Task: estimate the r2SCAN+U result for V₆O₇F₅ [P1].
Answer: volume 10.8 Å^3/atom

Task: estimate the r2SCAN+rVV10 result for K₄(Se₂)(SeH)₂ [C2/m].
Answer: volume 28.0 Å^3/atom

Task: estimate the r2SCAN result for Re2O3(PO4)2 [Pnma].
Answer: volume 12.9 Å^3/atom

Task: estimate the r2SCAN result for KInGe₂O₆ [C2/c].
Answer: volume 13.4 Å^3/atom

Task: estimate the r2SCAN result for YPdCuZn [R3m].
Answer: volume 18.1 Å^3/atom

Q: What does r2SCAN give for Au₆ZnAl₂ [Fmmm]?
A: The volume is 16.4 Å^3/atom.

Task: estimate the r2SCAN result for Ni₅GaAl₂ [I4/mmm].
Answer: volume 11.4 Å^3/atom

Q: What does r2SCAN give for VMnGa [P6₃/mmc]?
A: The volume is 14.2 Å^3/atom.

Task: estimate the r2SCAN+U result for AlUTiO₆ [P3̄1c].
Answer: volume 11.2 Å^3/atom

Q: What does r2SCAN+rVV10 give for C₆H₂Cl₃OTl [C2/c]?
A: The volume is 15.0 Å^3/atom.
Experiment gives it a volume of 15.62 Å³/atom (100 K, diffraction).

Task: estimate the r2SCAN+rVV10 result for SrPdSb [P6₃/mmc].
Answer: volume 26.9 Å^3/atom

Q: What does r2SCAN+rVV10 give for C2H10ClN2O2P [P21]?
A: The volume is 8.5 Å^3/atom.
In the lab, C2H10ClN2O2P (P21) shows a volume of 8.80 Å³/atom (150 K, diffraction).

Q: What does r2SCAN give for Mn₆Ga₅ [C2/m]?
A: The volume is 14.8 Å^3/atom.

Q: What does r2SCAN give for Sr₂Ca₂Bi₂Cu₃O₁₀ [I4/mmm]?
A: The volume is 13.9 Å^3/atom.

Q: What does r2SCAN+rVV10 give for K3Ce3PuS8 [R-3m]?
A: The volume is 29.1 Å^3/atom.

Q: What does r2SCAN+U give for K₂GeVF₆ [P1̄]?
A: The volume is 15.2 Å^3/atom.

Q: What does r2SCAN give for Ag₆ZnIn₃ [P2₁/m]?
A: The volume is 18.6 Å^3/atom.

Q: What does r2SCAN+rVV10 give for CdBiSb [C2]?
A: The volume is 30.7 Å^3/atom.

Q: What does r2SCAN give for Ta₂Mn₂₁C₆ [Fmm2]?
A: The volume is 10.8 Å^3/atom.

Q: What does r2SCAN give for MgZr₂Al [P4/mmm]?
A: The volume is 20.4 Å^3/atom.

Task: estimate the r2SCAN+U result for Ni₅Cr(PO₄)₆ [R3].
Answer: volume 11.7 Å^3/atom

Task: estimate the r2SCAN+U+rVV10 result for Mn₂PtBr₈ [C2/m].
Answer: volume 29.5 Å^3/atom

Q: What does r2SCAN+rVV10 give for LiAgRuBr₆ [P3̄1c]?
A: The volume is 24.9 Å^3/atom.

Task: estimate the r2SCAN result for SrAgAl [P2₁/c].
Answer: volume 25.8 Å^3/atom